Simulation summary

With rVV10, we obtain for C₂H₃N₅O₂ (P2₁2₁2₁) (remark: doubtful) a lattice parameter a of 3.480 angstrom. Experiment gives it a = 3.607, b = 9.299, c = 14.057 Å (293 K, diffraction, on the paper's own axes).
Calculations on B2 RuAl (Pm-3m) (+1.6% biaxial strain in the (110) plane) with PBEsol+SOC yield a theoretical energy gap of 0.00 eV. Experimentally, unstrained RuAl (Pm-3m) has a band gap of 0 eV (metallic, no gap).
With r²SCAN+D3(BJ), we obtain for C24H15F6O8PSe8 (P-1) a minimum optical phonon frequency ω_min at the Γ point (imaginary modes negative) of -920.4 cm^-1.
With r²SCAN+rVV10, we obtain for CdCoAl₄O₈ (F4̄3m) an enthalpy of formation of -2.74 eV/atom.
With rev-vdW-DF2, we obtain for SnTaMoS₆ (P3m1) (at 4.5 GPa) a density of electronic states g(E) within roughly 0.2 eV on either side of the Fermi level of 0.322 states/eV per atom.
Calculations on Cd₈SeS₃Te₄ (C2) with PBEsol+D3(BJ) yield a theoretical energy gap of 0.54 eV.
Calculations on Sc₅Ru₄Ga (P4/mmm) with PBEsol yield a volume of 16.4 Å^3/atom.
With HSE06+D3(BJ), we obtain for C₃H₂₀N₄O₁₀ (Fmm2) (at 1 GPa) a volume of 7.7 Å^3/atom. In experiments on C3H20N4O10 (Fmm2) at ambient pressure, the volume is 8.10 Å³/atom (diffraction).
With r2SCAN, we obtain for CoNi₇Si₂Ge₂ (Pm) (at 10 GPa) a d_max from Ge to its first coordination shell of 2.661 angstrom and a volumetric change of -4.528 %.
With r2SCAN, we obtain for Mg₂LaZnSb₃ (P6₃/mmc) a me* of 0.46 m_e.
With LDA, we obtain for Au3CuS2 (I41/amd) a theoretical direct gap Eg,dir of 0.539 eV.
Calculations on NpCuPO (P4/nmm) with HSE06 yield a density of electronic states g(E) within roughly 0.2 eV on either side of the Fermi level of 0.092 states/eV per atom, a spin polarization P close to the Fermi level of 74.22 % and a largest single-site spin moment (m_max) of 2.668 Bohr magnetons.
Calculations on Nb₆NiBi₂ (P6̄2m) (on the lattice of Mn6NiBi2) with PBEsol yield a density of electronic states g(E) within roughly 0.2 eV on either side of the Fermi level of 0.696 states/eV per atom.
Calculations on NbSnPtS₆ (P3m1) with LDA (remark: doubtful: it includes the strain energy of another functional's geometry) yield an enthalpy of formation of -0.71 eV/atom.
With r²SCAN+rVV10, we obtain for SnSSe (P63mc) a me* of 0.33 m_e.
With r2SCAN, we obtain for In4Al3NAs6 (R3m) (+4.5% biaxial strain in the (0001) plane, other dimensions held) a theoretical energy gap of 0.00 eV.